Calculated properties

We ran LDA on β-CSi and found that its calculated smallest direct gap is 4.532 eV. In experiments on CSi (F-43m), the smallest direct gap is 6.0 eV (3C, 298 K).
We ran PBEsol on PdSi2Ti [Pmc2_1, orthorhombic] (under uniaxial strain of -1.2% in the [001] direction) and found that its longest distance from Ti to its first shell of neighbours is 2.814 Å and its mean transverse strain is 0.403 %.
We ran PBEsol on ilmenite CdO3Sn (under uniaxial strain of +0.8% in the [0001] direction) and found that its lattice constant a is 5.483 Å, its lattice constant c is 15.11 Å, its density is 7.068 g/cm³, its mean distance to the nearest neighbour is 2.096 Å, its shortest distance from O to its first shell of neighbours is 2.062 Å and its longest distance from O to its first shell of neighbours is 2.231 Å. In the lab, unstrained CdO3Sn (ilmenite, R-3) shows a = 5.454, c = 14.968 Å. In the lab, unstrained CdO3Sn (perovskite type, Pnma) shows a density of 7.615 g/cm³ (X-ray cell volume).
When B8CuMn [C2/m, monoclinic] is calculated with PBEsol, the lattice constant a is 7.098 Å, the lattice constant b is 2.986 Å, the lattice constant c is 7.301 Å, the density is 4.416 g/cm³, the mean distance to the nearest neighbour is 1.768 Å and the β of the conventional cell is 95.06 °.
We ran PBEsol on a two-dimensional structure of P2Se3 (uniaxially strained in-plane by -1%, normal to a shortest lattice vector) and found that its hole mass (harmonic mean over directions) is 0.691 m_e, its energy relative to the unstrained cell is 0.541 meV/atom and its uniaxial stress, positive in tension is -0.361 N/m.
When GeO2Pb [P4/nmm, tetragonal] is calculated with HSE06, the calculated band gap is 1.94 eV.
We ran HSE06@PBE on BaCd2P2 [P-3m1, trigonal] (-2.4% (0001) biaxial strain) and found that its calculated band gap is 1.39 eV. In experiments on unstrained BaCd2P2 (P-3m1), the band gap is 1.46 eV (powder, photoluminescence).
We ran PBE on Ge5N8Sn [Pm, monoclinic] and found that its density is 5.263 g/cm³, its mean distance to the nearest neighbour is 1.866 Å, its lattice constant a is 8.192 Å, its lattice constant b is 3.168 Å, its lattice constant c is 8.278 Å and its β of the conventional cell is 119.3 °.
When a two-dimensional structure of PtTe2 is calculated with LDA, the electron affinity is 4.26 eV.
When Bi2Mg2Sr [P-3m1, trigonal] is calculated with PET-MAD-S 1.6 (machine-learned potential), the elastic constant C44 is 23.71 GPa.
We ran LDA on Br2Ni [P-3m1, trigonal] (remark: doubtful: the gap is so narrow that the bands may be crossed or inverted) and found that its calculated band gap is 0.06 eV. As measured, Br2Ni (R-3m) has a band gap of 3.5 eV (single crystal, 100 K, photoconductivity).
When cubic O3PbTi [Pm-3m, cubic] (optimization started from an orthorhombic Pmmm cell) is calculated with TPSS, the volume is 12.2 Å³/atom. When O3PbTi (P4mm) is measured, the volume is 12.63 Å³/atom (diffraction).
We ran PBE on face-centered cubic Rh and found that its bulk modulus is 254 GPa. As measured, Rh (Fm-3m) has a bulk modulus of 251 GPa (powder, 295 K, X-ray diffraction in a diamond anvil cell).
When CrN [P-6m2, hexagonal] (in the MoN lattice) is calculated with PBEsol, the density of states within about 0.2 eV of the Fermi level is 0.882 states/eV per atom, the mean Fermi velocity is 2.731 10⁵ m/s, the spin polarisation near the Fermi level is -7.54 % and the largest spin moment on one atom is 0.291 μB. As measured, unstrained CrN (phase not stated) has an ordered moment of 2.4 μB (for Cr, 77 K).
When SnSi3CGe3 [Pmm2] (-1.2% biaxial strain in the (001) plane) is calculated with PET-OMAD-S (machine-learned potential), the volume is 18.9 Å³/atom.
When GeO8Zr3 [I-42m, tetragonal] (+2.4% (001) biaxial strain) is calculated with PET-OMat-S+D3(BJ) (machine-learned potential), the energy relative to the unstrained cell is 17.89 meV/atom and the mean in-plane stress, positive in tension is 10.51 GPa.
When AgAu2Pt [F-43m] is calculated with PBEsol, the volume is 16.4 Å³/atom.
When HfO8Ti3 [Cm, monoclinic] (+3.6% (001) biaxial strain) is calculated with GFN1-xTB (tight binding), the volume is 11.8 Å³/atom.
We ran r²SCAN on Al2CuTi [Imm2, orthorhombic] and found that its magnetic moment is 0.28 μB/atom.
We ran MACE-MPA-0 (machine-learned potential) on NbO4Ta [P-42_1m, tetragonal] and found that its volume is 12.1 Å³/atom.
When MnCo [P-6m2] is calculated with MACE-MPA-0 (machine-learned potential), the volume is 10.5 Å³/atom.
When AlCoCuW [P4mm, tetragonal] (under uniaxial strain of -1% in the [100] direction) is calculated with EAM (force field), the energy relative to the unstrained cell is 0.213 meV/atom and the uniaxial stress, positive in tension is -0.486 GPa.
We ran PBE on MgPb [Pmma, orthorhombic] (under uniaxial strain of -1% in the [010] direction) and found that its density of states within about 0.2 eV of the Fermi level is 0.439 states/eV per atom, its mean Fermi velocity is 10.63 10⁵ m/s and its uniaxial stress, positive in tension is -0.262 GPa.
We ran PBE on Mg3O5Zn2 [R-3m, rhombohedral] (under uniaxial strain of -3% in the [0001] direction) and found that its calculated smallest direct gap is 3.150 eV.